Calculated properties

Task: estimate the r2SCAN meta-GGA result for cubic NbW3 in Pm-3m, cubic.
Answer: volume 17 Å³ per atom

Q: What does DFT (PBEsol) give for hexagonal Be in P63/mmc, hexagonal (at 2.5 GPa) (remark: without LO-TO splitting)?
A: The top optical phonon is 713 cm⁻¹.

Task: estimate the r2SCAN meta-GGA result for tetragonal MoTaW2 in P4mm, tetragonal.
Answer: volume 16 Å³ per atom

Q: What does EAM (force field) give for Mg5Al3 in Amm2?
A: The highest zone-centre vibration of the computed cell is 313.3 cm⁻¹ and the energy of mixing from Mg and Al in the P63/mmc structure is 156.9 meV/atom.

Task: estimate the DFT-LDA result for rock-salt LiI (+1.5% biaxial strain in the (001) plane).
Answer: hole mass (harmonic mean over directions) 0.634 m_e, energy relative to the unstrained cell 1.726 meV/atom and mean in-plane stress, positive in tension 0.743 GPa

Task: estimate the DFT (PBEsol) result for NaYSe2 in R-3m (remark: without LO-TO splitting).
Answer: top optical phonon 218 cm⁻¹

Task: estimate the EAM (force field) result for fluorite-type PtAl2 (at 3 GPa).
Answer: volume 17 Å³ per atom
When PtAl2 (Fm-3m) at ambient pressure is measured, the volume is 17.20 Å³/atom (diffraction).

Q: What does PET-OMAD-S (machine-learned potential) give for AgSn in P-3m1?
A: The lowest optical phonon at the zone centre (negative if imaginary) is 16.92 cm⁻¹.

Q: What does r2SCAN meta-GGA give for B2 PdCu in Pm-3m?
A: The mean Fermi velocity is 4.219 10⁵ m/s, the Drude plasma energy (mean over directions) is 6.027 eV and the resistivity times mean free path, ρλ (mean over directions) is 9.524 10⁻¹⁶ Ω m².

Task: estimate the DFT (PBEsol) result for HfGeN2 in R3m.
Answer: density 8.889 g/cm³, mean distance to the nearest neighbour 2.001 Å, lattice constant a 3.505 Å, lattice constant c 14.70 Å and mean distance from the Ge site to its 4 nearest neighbours 2.009 Å

Q: What does PET-OMAD-S (machine-learned potential) give for rock-salt RbCl in Fm-3m?
A: The shear modulus (Hill average) is 8.41 GPa, the Young's modulus (Hill average) is 21.54 GPa, the elastic constant C11 is 37.84 GPa, the elastic constant C12 is 5.57 GPa, the elastic constant C44 is 5.27 GPa and the Poisson's ratio (Hill average) is 0.280.
When it is measured, the shear modulus is 7.73 GPa (rock salt, 300 K, Hill average from single-crystal stiffnesses, ultrasonic pulse), the Young's modulus is 21 GPa (cubic, polycrystal, 293 K), the C11 is 36.24 GPa (cubic, single crystal, 300 K), the C12 is 6.1 GPa (rock salt, single crystal), the C44 is 4.7 GPa (cubic, 298 K) and the Poisson's ratio is 0.298 (NaCl structure, polycrystal, 298 K, Voigt-Reuss-Hill average of single-crystal constants, from single-crystal elastic constants).

Task: estimate the CHGNet 0.3.0 (machine-learned potential) result for fluorite-type NiSi2 (at 15 GPa).
Answer: volume 12 Å³ per atom
In experiments on NiSi2 (Fm-3m) at ambient pressure, the volume is 13.17 Å³/atom (diffraction).